According to TPSS, cubic BaTiO₃ (at 16 GPa) has a calculated band gap of 2.16 eV. As measured, BaTiO3 (Pm-3m) at ambient pressure has a band gap of 3.41 eV (thermal gap from high-temperature equilibrium conductivity (above 600 C), conductivity minimum vs PO2).
According to MACE-MPA-0 (machine-learned potential), Ag2CuAsS4 (Aem2) has a highest zone-centre vibration of the computed cell of 307.9 cm⁻¹ and an energy relative to the I-4 order of 63.77 meV/atom.
According to PET-OMat-S+D3(BJ) (machine-learned potential), Na3VSSe3 (R3m) has a formation energy of -0.81 eV/atom.
At the r²SCAN+D3(BJ) level, C₁₀H₁₀Br₄ (P2₁/c) (at 2 GPa) shows a lattice constant a of 6.525 Å, a lattice constant b of 9.688 Å, a lattice constant c of 8.702 Å, a density of 2.788 g/cm³, a mean distance to the nearest neighbour of 1.285 Å and a shortest distance from Br to its first shell of neighbours of 1.982 Å. Experiment gives C10H10Br4 (P21/c) a = 6.97, b = 9.88, c = 9.235 Å (single crystal, 298 K, single-crystal X-ray diffraction, on the paper's own axes).
At the HSE06 level, TiW₆Al (R3̄m) shows a lowest optical phonon at the zone centre (negative if imaginary) of 101.9 cm⁻¹.
According to r²SCAN+SOC, MgZnPb (P6₃/mmc) has a volume of 22.0 Å³/atom.
At the optB88-vdW level, Sr₂TiPtO₆ (P4/mcc) (remark: doubtful: it includes the strain energy of another functional's geometry) shows a formation energy of -2.69 eV/atom.
At the MACE-MPA-0 (machine-learned potential) level, IrSn (R3̄m) shows a formation energy of 0.08 eV/atom.
At the r²SCAN+rVV10 level, ZrSSe (P63mc) (on the lattice of SnSSe) shows an elastic constant C13 of 9.50 GPa, an elastic constant C33 of 36.94 GPa, an elastic constant C44 of 7.56 GPa and a Poisson's ratio (Hill average) of 0.247.
At the HSE06 level, Hf₂InTe₄ (P2/m) shows a volume of 33.9 Å³/atom.
At the r2SCAN level, KTlAu₂I₄ (I222) shows a volume of 39.5 Å³/atom.
According to PBEsol, B19 TiAu martensite (at 7.5 GPa) has a lattice constant a of 4.550 Å, a lattice constant b of 2.795 Å, a lattice constant c of 4.881 Å, a density of 13.10 g/cm³, a mean distance to the nearest neighbour of 2.758 Å and a shortest distance from Ti to its first shell of neighbours of 2.758 Å. In the lab, TiAu (orthorhombic Pmma) shows a = 4.622, b = 2.914, c = 4.897 Å (5 K, neutron powder diffraction, on the paper's own axes).
According to r²SCAN+D3(BJ)-ATM, ordered LaCuAl₀.₅Ga₂.₅ (Amm2) (-1.2% uniaxial strain along [001]) has a volume of 18.8 Å³/atom.
According to r2SCAN, ordered In₀.₃₇₅Al₀.₆₂₅As₀.₃₇₅Sb₀.₆₂₅ (R3m) (on the lattice of Ga3Al5As3Sb5) has a shear modulus (Hill average) of 30.62 GPa, a Young's modulus (Hill average) of 81.15 GPa, an elastic constant C11 of 123.2 GPa, an elastic constant C12 of 55.04 GPa and an elastic constant C13 of 50.70 GPa.
According to HSEsol, Ti3InN (Pm-3m) (+2.4% biaxial strain in the (111) plane, other dimensions held) has a calculated band gap of 0.00 eV.
At the vdW-DF-cx level, Ni₂Se₃ (R3̄m) shows a density of states within about 0.2 eV of the Fermi level of 0.611 states/eV per atom.
According to HSE06, Ba₅Ga₅Sn (P6̄m2) (+3.6% biaxial strain in the (0001) plane, other dimensions held) has a calculated band gap of 0.00 eV.
At the MACE-MPA-0 (machine-learned potential) level, PuPt (R3̄m) (remark: not the ground state) shows a bulk modulus of 114 GPa.
According to PET-OMat-S (machine-learned potential), Ca₂AsH (P4/nmm) (on the lattice of Ca2SbH) has an elastic constant C11 of 28.01 GPa, an elastic constant C12 of 40.43 GPa, an elastic constant C13 of 9.02 GPa, an elastic constant C33 of 64.10 GPa and an elastic constant C44 of 17.57 GPa.
According to PBEsol, U₂Fe₃Sn (P6₃/mmc) (remark: doubtful) has a net magnetic moment of 0.32 μB/atom.
According to LDA, Nb₄Ir₃Pt (P2/m) (remark: doubtful: it includes the strain energy of another functional's geometry) has a formation energy of -0.58 eV/atom.
At the PET-OMat-S (machine-learned potential) level, Ba₂ZnPBi (Cmc2₁) shows a bulk modulus of 32 GPa.
According to HSE06, AlBiO₃ (C2/m) (+2% biaxial strain in the (001) plane, other dimensions held) has an onset of strong absorption (10 per μm) of 4.500 eV, a reflectance at 589 nm of 14.21 %, a refractive index at 589 nm of 2.210, an extinction coefficient at 589 nm of 0.000, a refractive index at 193 nm of 2.591 and an extinction coefficient at 193 nm of 1.444.
According to r²SCAN+D3(BJ), Ti2Ag (I4/mmm) (-2.25% uniaxial strain along [001]) has a volume of 16.7 Å³/atom.
According to r2SCAN, Al4NP2Sb (Amm2) has a lattice constant a of 3.728 Å, a lattice constant b of 7.706 Å, a lattice constant c of 10.83 Å, a density of 3.263 g/cm³, a mean distance to the nearest neighbour of 2.178 Å and a shortest distance from N to its first shell of neighbours of 1.971 Å.
According to BLYP+D3(BJ), MgGa2Te4 (C2) (remark: doubtful: it includes the strain energy of another functional's geometry) has an energy relative to the I-42m order of -9.590 meV/atom.
According to PBEsol+DMFT, NiCo₆Ge (P6̄m2) (-0.75% biaxial strain in the (0001) plane) has a largest lasting moment of a d shell in the paramagnet of 0.623 μB, a largest instantaneous moment of a d shell of 1.543 μB and a mass enhancement of the quasiparticles of 2.010.
At the SevenNet-l3i5+D3(BJ) (machine-learned potential) level, C₂N₂S₃ (Pnma) (remark: doubtful: it relaxed to a cell whose proportions differ from the given one's by over 8%) shows a volume of 18.1 Å³/atom. Experiment gives it a volume of 19.37 Å³/atom (diffraction).
According to r2SCAN, TaRuCoGa (F4̄3m) (+2% biaxial strain in the (111) plane, other dimensions held) has a mean in-plane stress, positive in tension of 9.624 GPa.
According to PBEsol, MgNbCu₂ (Fm3̄m) has a bulk modulus of 135 GPa.
According to LC-ωPBE, K₂NaYCl₆ (R3̄) (+3% biaxial strain in the (0001) plane) has a calculated band gap of 11.86 eV.
At the r2SCAN level, PuSn (Fm3̄m) (remark: not the ground state) shows a formation energy of -0.24 eV/atom.